According to LDA, the (10$\bar{1}$1) facet of In$_{4}$Te$_{3}$ (tetraindium tritelluride) in R$\bar{3}$m, #166 (film 3.7 angstroms in thickness) has an electron work function of 4.55 eV.
According to PBEsol, a neutral molybdenum vacancy (V$_{\mathrm{Mo}}$) in a sheet of MoTe$_{2}$ (molybdenum(IV) telluride) (supercell of 36 atoms) has an electron work function of 4.54 eV.
At the rev-vdW-DF2 level, a 2D sheet of FeC$_{2}$N$_{2}$S$_{2}$ in C2/m, #12 (2 monolayers) shows an electron work function of 5.28 eV.
According to r²SCAN, the (10$\bar{1}$0) facet of NiAs-type nickel bismuthide (film 14.2 angstroms in thickness) has an electron work function of 4.24 eV.
At the PBEsol level, the (100) surface of LaBiOSe2 in P4/nmm (6.2 Å film) shows an electron work function of 3.57 eV.
At the PBE level, a 2D sheet of MoSeTe shows an electron work function of 4.70 eV.
At the PBEsol level, the (110) surface of rock-salt SnSb in Fm-3m (4.3 Å film) shows an electron work function of 4.75 eV.
At the PBE level, the (010) facet of HfZrWN$_{3}$ in Imm2, #44 (film 6.7 angstroms in thickness) shows an electron work function of 2.95 eV.
At the PW91 level, a slab model of the (001) surface of TiSi$_{2}$ (titanium disilicide) (ca. 9 Å thick, outermost titanium exchanged for tantalum) shows an electron work function of 4.20 eV.
According to PBEsol, the (100) facet of IrPtSi$_{2}$ in Pmn2$_{1}$, #31 (film 5.3 angstroms in thickness) has an electron work function of 4.93 eV.
At the PBEsol level, the (010) facet of ordered Si$_{1.5}$Ge$_{0.5}$C in Cc, #9 (film 5.1 angstroms in thickness) shows an electron work function of 5.10 eV.
At the PBE level, the (11$\bar{2}$0) facet of HfMoC in P3m1, #156 (film 6.3 angstroms in thickness) shows an electron work function of 3.35 eV.
According to PBEsol, the (11$\bar{2}$0) facet of 6R-calcium disilicide in R$\bar{3}$m, #166 (film 7.7 angstroms in thickness) has an electron work function of 3.57 eV.
According to LDA, a 2D sheet of C (carbon) in Fmmm, #69 (1-layer slab) (remark: doubtful) has an electron work function of 4.49 eV. In the lab, C (graphene monolayer, P63/mmc) shows a work function of 4.41 eV (monolayer, UPS).
According to PBE, the (001) facet of CoCu$_{2}$ in I4/mmm, #139 (film 5.5 angstroms in thickness) has an electron work function of 4.58 eV.
At the r²SCAN level, the (110) facet of SrCu$_{2}$N$_{2}$ in P2/m, #10 (film 5.0 angstroms in thickness) shows an electron work function of 2.54 eV.
At the HSE03 level, a (0001) film of Li3Bi (about 8 Å thick, with Ag for the outermost Li) shows an electron work function of 3.40 eV.
According to LDA, the (001) facet of MoPt2-type VNi$_{2}$ (film 15.0 angstroms in thickness) has an electron work function of 5.23 eV.
At the LDA level, a sheet of CdNiTiTe4 in R3m (1 layer) (remark: doubtful) shows an electron work function of 4.79 eV.
According to optB88-vdW, a 2D sheet of Janus PtSSe (4 monolayers) (remark: doubtful) has an electron work function of 5.79 eV.
According to r²SCAN, the (001) facet of W$_{2}$Ag in Fmmm, #69 (film 6.9 angstroms in thickness) has an electron work function of 5.68 eV.
According to PBE, the (100) facet of tetragonal molybdenum(IV) oxide (film 11.7 angstroms in thickness) has an electron work function of 4.68 eV. In the lab, MoO2 (P21/c) shows a work function of 5.9 eV (photoemission spectroscopy).
According to LDA, the (10-10) surface of sudburyite (PdSb) in P63/mmc (10.5 Å film) has an electron work function of 4.79 eV.
According to PBE, the (11$\bar{2}$0) facet of CoNi$_{2}$Si$_{6}$ in P$\bar{3}$m1, #164 (film 5.7 angstroms in thickness) has an electron work function of 4.95 eV.